Simulation summary

r2SCAN+rVV10 run on Li6Ba2SrTe6 (R-3) finished: compression modulus = 30 GPa
r2SCAN run on MgTiRuPt (F-43m) finished: compression modulus = 188 GPa
r2SCAN run on FeMnSi₂As₂ (C2/m, no. 12) finished: compression modulus = 82 GPa
r2SCAN+rVV10 run on CuPt-ordered In₀.₅Ga₀.₅As (R3m, no. 160) finished: compression modulus = 65 GPa
r2SCAN run on Cu₁₄Ni₁₅TiH₁₆ (P1, no. 1) finished: compression modulus = 184 GPa
r2SCAN+rVV10 run on MgCaAsI (P3m1, no. 156) finished: compression modulus = 40 GPa
r2SCAN run on Al₅Ni₈Mn₇ (I4/mmm, no. 139) finished: compression modulus = 101 GPa
r2SCAN run on Ni₂Co₂Li (I4/mmm, no. 139) finished: compression modulus = 117 GPa
r2SCAN+rVV10 run on LiPdF6 (R-3) finished: compression modulus = 36 GPa
r2SCAN run on Ga₂ScAu₂AgO₆ (C2/m, no. 12) finished: compression modulus = 159 GPa
r2SCAN run on TaTiSrKN₄ (P4/nmm, no. 129) finished: compression modulus = 98 GPa
r2SCAN+rVV10 run on La₃CS₂ (I4/mmm, no. 139) finished: compression modulus = 85 GPa
r2SCAN run on Al₃CuPd₂Hf₆ (R-3m, no. 166) finished: compression modulus = 136 GPa
r2SCAN run on AlZn₂AsSe₂ (C222, no. 21) finished: compression modulus = 66 GPa
r2SCAN run on Ta12S7 (P2/c) finished: compression modulus = 123 GPa
r2SCAN+rVV10 run on rutile MnO₂ finished: compression modulus = 260 GPa; vs measured: bulk modulus 260 GPa (pyrolusite, isothermal)
r2SCAN run on Sc2Mg3Si3 (P63/mcm) finished: compression modulus = 70 GPa
r2SCAN run on Mn₄Y₃CaSrK₃O₁₆ (P2₁/m, no. 11) finished: compression modulus = 120 GPa
r2SCAN+D4 run on Bi2O3 (P2/c) finished: compression modulus = 51 GPa; vs measured: Bi2O3 (alpha, monoclinic, P21/c): bulk modulus 85.4 GPa (powder, 300 K, high-pressure synchrotron XRD)
r2SCAN run on Cs3HgInTeS3 (P21/c) finished: compression modulus = 16 GPa
r2SCAN run on Mn₄GeAs (P4mm, no. 99) finished: compression modulus = 68 GPa
r2SCAN run on Ti5TcO12 (P-421m) finished: compression modulus = 232 GPa
PBEsol run on Zr₂SbN₂ (P-3m1, no. 164) finished: compression modulus = 132 GPa
r2SCAN run on AlGaIn₂O₆ (P-6m2, no. 187) finished: compression modulus = 203 GPa
r2SCAN+D4 run on SbAsOSeS (P2₁/c, no. 14) finished: compression modulus = 21 GPa
r2SCAN run on Al₄Sc₂Be₂O₁₁ (C2/c, no. 15) finished: compression modulus = 214 GPa
r2SCAN+rVV10 run on CoLa₃C₄ (C2/m, no. 12) finished: compression modulus = 104 GPa
r2SCAN+rVV10 run on CsNb3SnSb4 (P6/mmm) finished: compression modulus = 34 GPa
r2SCAN+rVV10 run on ZnBe3Te4 (Pmn21) finished: compression modulus = 58 GPa
r2SCAN run on SnNi₆Sb (Pmm2, no. 25) finished: compression modulus = 192 GPa
r2SCAN run on AlGaCd₂As₂S₂ (P2₁, no. 4) finished: compression modulus = 65 GPa
r2SCAN+rVV10 run on Mg14SnTe16 (Cm) finished: compression modulus = 32 GPa